Simulation summary

Formula & Symmetry & System & Theory & Remark & Result & measured \\
\hline
spinel Fe2GeO4 & - & - & LDA & - & mean density of states in a window of roughly ±0.4 eV centred on EF 0.453 states/eV per atom; spin polarization near the Fermi level -98.44 %; maximum site-projected spin moment 3.372 μB & ordered moment 4.05 μB (for Fe, the largest amplitude of a modulated moment, at 1.8 K, by neutron diffraction, on a powder) \\
indium copper oxide InCu3O2 & R-3m & substitutional Pb on the Cu site (Pb(Cu)), x_Pb = 16.7% & PBEsol & doubtful & mean density of states in a window of roughly ±0.4 eV centred on EF 0.222 states/eV per atom & - \\
WC-type WN & - & substitutional Sb on the W site (Sb(W)), x_Sb = 5.56% & PBE & - & mean density of states in a window of roughly ±0.4 eV centred on EF 0.424 states/eV per atom & - \\
In3P2As & I4/mmm & - & PBEsol & - & mean density of states in a window of roughly ±0.4 eV centred on EF 0.481 states/eV per atom & - \\
intermetallic Fe2CoNi5 & Pmmm & substitutional Al on the Fe site (Al(Fe)), 1 of 8 replaced & r2SCAN & - & mean density of states in a window of roughly ±0.4 eV centred on EF 0.491 states/eV per atom; spin polarization near the Fermi level -42.46 %; total magnetization of the cell 40.66 μB; maximum site-projected spin moment 3.084 μB & - \\
molybdenum chromium telluride MoCrTe4 & P-6m2 & neutral Cr monovacancy (V(Cr)), 24 atoms per supercell & rev-vdW-DF2 & - & mean density of states in a window of roughly ±0.4 eV centred on EF 0.370 states/eV per atom; spin polarization near the Fermi level 29.28 %; total magnetization of the cell 5.429 μB; maximum site-projected spin moment 2.061 μB & - \\
ZrTiN2 & R-3m & neutral N vacancy, 28-atom cell & PBEsol & - & mean density of states in a window of roughly ±0.4 eV centred on EF 0.396 states/eV per atom & - \\
ordered Ta0.25Nb0.75N & Cm & substitutional P on the N site (P(N)) (next to 6 Nb), 1 of 12 replaced & revTPSS & - & mean density of states in a window of roughly ±0.4 eV centred on EF 0.154 states/eV per atom & - \\
titanium niobium hydride TiNbH4 & R-3m & substitutional Zr on the Ti site (Zr(Ti)), 1 of 4 replaced & PW91 & - & mean density of states in a window of roughly ±0.4 eV centred on EF 0.390 states/eV per atom & - \\
intermetallic NiCuAl2 & P4/mmm & substitutional Ga on the Al site (Ga(Al)), x_Ga = 25% & rSCAN & - & mean density of states in a window of roughly ±0.4 eV centred on EF 0.226 states/eV per atom & - \\
InAl2N2As & I-4m2 & - & LDA & - & mean density of states in a window of roughly ±0.4 eV centred on EF 0.149 states/eV per atom & - \\
Si7C & P-43m & neutral C monovacancy (V(C)), 32 atoms per supercell & GFN1-xTB (tight binding) & - & mean density of states in a window of roughly ±0.4 eV centred on EF 0.436 states/eV per atom & - \\